DFT results

With r2SCAN+rVV10, we obtain for C8H8Br2 (P21/c) a mean Bader effective charge QB of C of -0.03 e, a mean Bader effective charge QB of H of 0.05 e and a mean Bader effective charge QB of Br of -0.09 e.

Calculations on Pt2SeS3 (C2/m) with r2SCAN+rVV10 yield a m* of holes at 17° from the c-axis of 0.93 m_0, a hole effective mass along the b axis of 1.5 m_0 and a mh* (17° from a*) of 3.1 m_0.

With r2SCAN, we obtain for ordered CoIn0.2Al0.8 (P4/mmm) a number of electrons in occupied 3d states per Co atom of 8.1, a cobalt 3d band centre (filled states only, Fermi level at zero) of -1.86 eV, a number of electrons in occupied 5s states per In atom of 1.0, an indium 5s band centre (filled states only, Fermi level at zero) of -7.00 eV, a number of electrons in occupied 5p states per In atom of 2.4 and an indium 5p band centre (filled states only, Fermi level at zero) of -4.31 eV.

Calculations on pyrochlore Cd2Os2O7 with r2SCAN yield a G-modulus of 91.6 GPa, a modulus of elasticity of 236 GPa, a Poisson's ratio of 0.29, a density of 8.99 g/cm^3, an incompressibility K of 188 GPa and a universal anisotropy index (5G_V/GR + KV/KR − 6) of 0.10. Experimentally, it has a bulk modulus of 190.4 GPa (pyrochlore, single crystal, 4 K, high-pressure single-crystal X-ray diffraction).

Calculations on Sn2SiS4 (P21/c) with r2SCAN+rVV10 yield a first-order pressure coefficient of the electronic gap of -158 meV/GPa, a calculated hydrostatic deformation potential of the gap (dE_g/dlnV) of 3.34 eV, a calculated derivative of the smallest direct gap with respect to ln V of 2.98 eV and an incompressibility K of 21.1 GPa.

Calculations on NiPt12In3 (P4/mmm) with r2SCAN yield an orbital-resolved DOS at EF for Ni 3d (eV⁻¹ per Ni atom) of 0.88, an orbital-resolved DOS at EF for Pt 5d (eV⁻¹ per Pt atom) of 0.89, an orbital-resolved DOS at EF for In 5s (eV⁻¹ per In atom) of 0.12 and an orbital-resolved DOS at EF for In 5p (eV⁻¹ per In atom) of 0.092.

With r2SCAN+rVV10, we obtain for Y3ZnS (Pnma) a magnitude of e²qQ/h at the S site of 1.32 MHz and a highest S NQR frequency of 0.725 MHz.

Calculations on La2Ni2Ge (Immm) with r2SCAN yield a shortest Ni–Ge distance of 2.59 Å and a shortest La–Ni distance of 2.92 Å.